First-principles data

- hafnium tantalum carbide (HfTaC2) in R-3m: r2SCAN meta-GGA shear modulus of elasticity 220 GPa, Young's modulus 528 GPa [experiment: HfTaC2 (alloy, Fm-3m): Young's modulus 523.8 GPa]
- niobium cobalt germanide (Nb2Co3Ge) in P6_3/mmc: r2SCAN meta-GGA shear modulus of elasticity 95 GPa, Young's modulus 246 GPa
- erbium cobalt germanide (Er3Co2Ge4) in C2/m: r2SCAN meta-GGA shear modulus of elasticity 62 GPa, Young's modulus 155 GPa
- platinum indium antimonide (Pt2InSb) in P-6m2: r2SCAN+rVV10 shear modulus of elasticity 47 GPa, Young's modulus 126 GPa
- Ba4Ag3Mn2O4S4 in Ibam: r2SCAN meta-GGA shear modulus of elasticity 41 GPa, Young's modulus 104 GPa
- lanarkite (Pb2O(SO4)): r2SCAN meta-GGA shear modulus of elasticity 15 GPa, Young's modulus 40 GPa
- MnCd in Pm-3m: r2SCAN meta-GGA shear modulus of elasticity 30 GPa, Young's modulus 79 GPa
- calcium cadmium oxide (Ca3CdO4) in Pmmn: r2SCAN+rVV10 shear modulus of elasticity 31 GPa, Young's modulus 85 GPa
- calcium scandium ruthenium oxide (Ca2ScRuO6) in P2_1/c: r2SCAN meta-GGA shear modulus of elasticity 91 GPa, Young's modulus 231 GPa
- BiMnO3 in C2/c: r2SCAN meta-GGA shear modulus of elasticity 55 GPa, Young's modulus 144 GPa
- YSb3Se6 in P2_1/m: r2SCAN+rVV10 shear modulus of elasticity 14 GPa, Young's modulus 36 GPa
- CaMgAu intermetallic in Pnma: r2SCAN meta-GGA shear modulus of elasticity 23 GPa, Young's modulus 60 GPa
- CuGa5S8 in P-42m: r2SCAN meta-GGA shear modulus of elasticity 32 GPa, Young's modulus 80 GPa
- Cu3Sn intermetallic in P6_3/mmc: r2SCAN meta-GGA shear modulus of elasticity 45 GPa, Young's modulus 119 GPa [experiment: Cu3Sn (Cmcm): Young's modulus 108.3 GPa (polycrystal, static compression test); Cu3Sn (Pmmn): shear modulus 41.69 GPa (293 K, from Young's modulus and Poisson's ratio measured in compression)]
- magnesium manganese antimonide (MgMn2Sb2) in P-3m1: r2SCAN meta-GGA shear modulus of elasticity 20 GPa, Young's modulus 54 GPa
- scrutinyite (PbO2): r2SCAN meta-GGA shear modulus of elasticity 46 GPa, Young's modulus 123 GPa